At the HSE06 level, PbSn2BrF5 [P4mm] shows a calculated smallest direct gap of 3.43 eV.

In the lab, AgInS2 (Pna21) shows a band gap of 1.94 eV (powder, diffuse reflectance). In the lab, AgInS2 (chalcopyrite, I-42d) shows a density of 5 g/cm³ (X-ray). According to HSE06, orthorhombic silver indium disulfide has a calculated smallest direct gap of 1.67 eV, a calculated density of 4.78 g/cm3 and an E_compound − E_competing phases of -64 meV atom⁻¹.

According to HSE06, SiHF3 [Cmc21] has a calculated smallest direct gap of 10.02 eV.

According to HSE06, Sr2CuAuAs2 [Pmmn] has a calculated smallest direct gap of 0.26 eV.

Experiment gives CsSnCl3 (Pm-3m) an optical gap of 2.83 eV (at room temperature, by diffuse reflectance, on a powder). Experiment gives CsSnCl3 (cubic perovskite, Pm-3m) a band gap of 2.83 eV (powder, 300 K, UV-visible diffuse reflectance). Experiment gives CsSnCl3 (monoclinic, P21/c) a density of 3.46 g/cm³ (single crystal, X-ray density). At the HSEsol level, caesium tin chloride [R3m] shows a calculated smallest direct gap of 2.34 eV, a calculated band gap including spin-orbit coupling of 2.10 eV, a calculated density of 3.43 g/cm3 and an E_compound − E_competing phases of 18 meV atom⁻¹.

At the r2SCAN+D4 level, C3S2Cl4 [Pc] shows a calculated smallest direct gap of 2.02 eV.

According to r2SCAN, LiMgH3 [R-3] has a calculated smallest direct gap of 4.77 eV.

According to HSE06, AgHgBr3 [Cc] has a calculated smallest direct gap of 2.51 eV.